{"formula": "intermetallic CaIrGaAl", "sg": "R3m", "xc": "BEEF-vdW", "remark": "doubtful: it includes the strain energy of another functional's geometry", "formation energy per atom [eV/atom]": -0.6}
{"formula": "intermetallic IrAl3", "sg": "Cmcm", "case": "(010) surface plane, 9.5 Å film", "xc": "DFT-HSE06", "average DOS within approximately ±0.2 eV of the Fermi level [states/eV per atom]": 0.264}
{"formula": "cesium lead bromide (CsPbBr3)", "sg": "Cmcm", "case": "selenium replacing bromine (4-fold site), 1 in 18", "xc": "DFT (LDA)", "remark": "doubtful: it includes the strain energy of another functional's geometry", "substitution energy [eV]": 2.5}
{"formula": "cesium manganese chloride (Cs2MnCl4)", "sg": "C2/m", "case": "neutral oxygen in an interstitial position, 28-atom cell", "xc": "DFT-PBEsol", "largest displacement magnitude among host-lattice atoms [Å]": 0.757}
{"formula": "Y2MnZrS6", "sg": "R3", "xc": "DD-r²SCANH", "calculated largest energy gap near the Fermi level [eV]": 2.528, "calculated energy gap between occupied and unoccupied states [eV]": 2.528, "highest spin moment of any atom [μB]": 4.482}
{"formula": "magnesium zinc fluoride (MgZn2F6)", "sg": "P-31m", "xc": "SevenNet-0 (machine-learned potential)", "G_H [GPa]": 38.35, "polycrystalline Young's modulus (Hill) [GPa]": 100.9, "elastic tensor component C11 [GPa]": 148.9, "elastic tensor component C12 [GPa]": 77.98, "elastic tensor component C13 [GPa]": 68.43, "elastic tensor component C33 [GPa]": 109.7}
{"formula": "intermetallic Pd3Au4", "sg": "Immm", "case": "(010) surface plane, 7.9 Å film", "xc": "r²SCAN+SOC", "WF [eV]": 5.2}
{"formula": "intermetallic Sc4VRu5", "sg": "P4/mmm", "case": "neutral antisite ruthenium on the vanadium sublattice, 40-atom cell", "xc": "DFT-PBEsol", "average DOS within approximately ±0.4 eV of the Fermi level [states/eV per atom]": 0.749}
{"formula": "scandium zinc selenide (Sc6ZnSe5)", "sg": "C2/m", "case": "(010) surface plane, 17.2 Å film", "xc": "DFT-r2SCAN", "calculated band gap [eV]": 0.0}
{"formula": "Br2 Cl4 Cs2 Zr1", "sg": "C2/m", "case": "(100) surface plane, 12.8 Å film", "xc": "DFT-HSE06", "ionization energy [eV]": 7.0}
{"formula": "intermetallic Ti2In5", "sg": "P4/mbm", "xc": "BLYP", "average DOS within approximately ±0.4 eV of the Fermi level [states/eV per atom]": 0.692}
{"formula": "platinum palladium sulfide (PtPdS4)", "sg": "P21/c", "case": "neutral vacant sulfur site (next to 2 Pd and 1 S), 24-atom cell, from the pure elements", "xc": "SevenNet-0 (machine-learned potential)", "remark": "doubtful: it includes the strain energy of another functional's geometry", "defect formation energy [eV]": 1.0}
{"formula": "intermetallic TiRh8", "case": "(110)-oriented film, about 11 Å thick ({100} on the underlying cubic axes), with Pd for the outermost Rh", "xc": "DFT-HSE06", "average DOS within approximately ±0.2 eV of the Fermi level [states/eV per atom]": 0.582}
{"formula": "CaIrO3-type MgGeO3", "case": "titanium replacing magnesium, 1 in 6", "measured": "undoped MgGeO3 (Pbca): optical gap = 5.68 eV (polycrystal, 295 K, diffuse reflectance)", "xc": "DFT-HSE06", "remark": "doubtful: the moment doesn't fit the electron count, so bands are partly filled on this k-mesh", "calculated largest energy gap near the Fermi level [eV]": 3.418, "calculated energy gap between occupied and unoccupied states [eV]": 0.000, "M_tot per cell [μB]": 1.75, "highest spin moment of any atom [μB]": 1.445}
{"formula": "intermetallic CoAg2Cu", "sg": "R3m", "xc": "DFT-PBEsol", "remark": "without LO-TO splitting", "highest-frequency Γ mode without LO–TO splitting [cm-1]": 252}
{"formula": "BaScIrO6", "sg": "P312", "case": "neutral O vacancy, 27-atom cell, from the pure elements", "xc": "DFT (LDA)", "remark": "doubtful: it includes the strain energy of another functional's geometry", "defect formation energy [eV]": 2.0}
{"formula": "ordered Al1.5Ga0.5Se3", "sg": "Cm", "xc": "DFT-PBEsol", "hole eff. mass (directional harmonic avg.) [m_e]": 0.464, "formation energy referenced to the I41md phases of Ga2Se3 and Al2Se3 [meV atom⁻¹]": 1.190}
{"formula": "P1 Ru1 Se1", "sg": "P21/c", "xc": "sX-LDA", "calculated band gap [eV]": 0.5}
{"formula": "zirconium aluminum sulfide (Zr3AlS)", "sg": "Cmcm", "case": "neutral antisite sulfur on the aluminum sublattice, 30-atom cell, from the pure elements", "xc": "DFT-PBEsol", "defect formation energy [eV]": -1.9}
{"formula": "chalcopyrite CuBS2", "case": "antimony replacing copper, 1 in 8", "xc": "DFT-HSE06", "calculated energy gap between occupied and unoccupied states [eV]": 0.819}
{"formula": "Cs1 H2 N1", "sg": "P21/m", "case": "(010) surface plane, 10.4 Å film", "xc": "DFT (LDA)", "remark": "doubtful: it includes the strain energy of another functional's geometry", "surface energy σ [J m⁻²]": 0.2}
{"formula": "intermetallic TaRh5Ga4", "sg": "P4/mmm", "case": "(110) surface plane, 4.1 Å film", "xc": "DFT-PBEsol", "average DOS within approximately ±0.2 eV of the Fermi level [states/eV per atom]": 0.561}
{"formula": "HfFeAl5", "sg": "P4/mmm", "case": "Zn substituting for Fe, 1 in 4", "xc": "MACE-MPA-0 (machine-learned potential)", "substitution energy [eV]": 2.0}
{"formula": "scandium nickel platinum selenide (Sc2NiPtSe7)", "sg": "Imma", "xc": "DFT-PBEsol", "calculated band gap [eV]": 0.0}